DFT results

Calculations on the (11-20) surface of Ba-Ag compound BaAg2 (space group #191) (7.2 Å thick layer) with HSE06 yield a calculated band gap of 0.0 eV.
Calculations on the titanium antimonide TiSb4 (space group #65) with HSE06 yield a calculated band gap of 0.0 eV.
With r²SCAN+rVV10, we obtain for Cr (space group Im-3m) a calculated band gap of 0.0 eV. Measurements on it find a band gap of 0 eV (a metal, no gap).
With HSE06, we obtain for the (100) surface of V-Ru-Ni compound V3Ru4Ni (space group #139) (8.4 Å thick layer) a calculated band gap of 0.0 eV.